Calculated properties

1. tetragonal W₇Nb [P4/mmm], pressure: 12 GPa: DFT-r2SCAN average volume per atom 15.5 Å³ per atom
2. LuSnO [P4/nmm]: BLYP average volume per atom 20.6 Å³ per atom
3. TcF6 [R-3]: r2SCAN+D3(BJ) (remark: doubtful) average volume per atom 13.4 Å³ per atom
4. orthorhombic C₁₄H₉I [Pnma], pressure: 1.5 GPa: HSE06+D3(BJ) average volume per atom 10.1 Å³ per atom [measured: C14H9I (Pnma) at ambient pressure: volume = 11.48 Å³/atom (293 K, diffraction)]
5. tetragonal IrCs₂Cl₂Br₄ [I4/mmm]: DFT-r2SCAN average volume per atom 33.0 Å³ per atom
6. Y4Co4InGa [C2], spins ferromagnetic: DFT-r2SCAN average volume per atom 19.2 Å³ per atom
7. TlPtBiO6 [P312], +1.6% biaxial strain in the (10-10) plane: DFT-r2SCAN average volume per atom 13.5 Å³ per atom
8. rutile NbO₂: SevenNet-l3i5 (machine-learned potential) average volume per atom 12.2 Å³ per atom [measured: NbO2 (I41/a): volume = 11.72 Å³/atom (diffraction)]